{"compound": "rhombohedral CsGeBr3", "space_group": "R3m", "system": "on the lattice of CsGeCl3", "method": "HSE06", "remark": "doubtful: the cell's symmetry or starting geometry may have kept it from a lower structure", "theoretical VBM–CBM gap [eV]": 1.0}
{"compound": "1T-TiSe2", "system": "ε_[1-100] = +2.4%, uniaxial", "method": "rVV10", "electronic DOS in a window of about ±0.2 eV centered on the Fermi energy [states/eV per atom]": 0.340, "Fermi velocity averaged over the Fermi surface [10⁵ m/s]": 3.071, "elastic strain energy [meV atom⁻¹]": 3.892, "uniaxial stress (tension positive) [GPa]": 2.285}
{"compound": "trigonal ordered Mg0.5Hg0.5BeTe2", "space_group": "P3m1", "method": "PET-MAD-S 1.6 (machine-learned potential)", "average volume per atom [A^3/atom]": 28}
{"compound": "rhombohedral ZnSnSe2", "space_group": "R3m", "system": "at 2 GPa", "method": "r2SCAN+D3(BJ)", "volumetric change [%]": -6.036}
{"compound": "rhombohedral Na2KP", "space_group": "R3m", "method": "PBEsol", "lowest zone-center optical phonon frequency (negative if imaginary) [cm⁻¹]": 77.80}
{"compound": "rhombohedral ordered Hg0.25Zn0.75Se0.25Te0.75", "space_group": "R3m", "method": "Hartree-Fock", "theoretical VBM–CBM gap [eV]": 6.5}
{"compound": "monoclinic ordered GaTe0.75Se0.25", "space_group": "Pm", "system": "sheared by +4.5% between the [100] and [010] axes", "method": "rVV10", "remark": "without LO-TO splitting", "highest optical phonon frequency at Γ [cm⁻¹]": 267}
{"compound": "Mg6HgO7", "space_group": "Immm", "method": "PBEsol", "average volume per atom [A^3/atom]": 10}
{"compound": "trigonal AgAuCl6", "space_group": "P312", "method": "PBEsol", "K0 [GPa]": 33}
{"compound": "NaClF2", "space_group": "C2/m", "method": "r2SCAN", "average volume per atom [A^3/atom]": 16}
{"compound": "PdSnF6", "space_group": "R-3", "system": "+1.5% biaxial strain in the (0001) plane", "method": "r2SCAN", "remark": "without LO-TO splitting", "highest optical phonon frequency at Γ [cm⁻¹]": 552}
{"compound": "monoclinic GaInCdSe2Te2", "space_group": "C2", "method": "AM05", "average volume per atom [A^3/atom]": 31}
{"compound": "BaCuAgO2", "space_group": "C2/c", "method": "PBEsol", "average volume per atom [A^3/atom]": 17}
{"compound": "ferroelectric orthorhombic HfO2", "system": "ε_[010] = -1%, uniaxial", "method": "vdW-DF", "average volume per atom [A^3/atom]": 12, "experiment": "unstrained HfO2 (P21/c): volume 11.53 Å³/atom (diffraction)"}
{"compound": "monoclinic La6Sb3SeS2", "space_group": "C2/m", "method": "MACE-MPA-0 (machine-learned potential)", "average volume per atom [A^3/atom]": 31}
{"compound": "Y2C electride", "system": "(0001) in-plane biaxial strain of +1.6%", "method": "PET-OMAD-S (machine-learned potential)", "lowest zone-center optical phonon frequency (negative if imaginary) [cm⁻¹]": 126.8}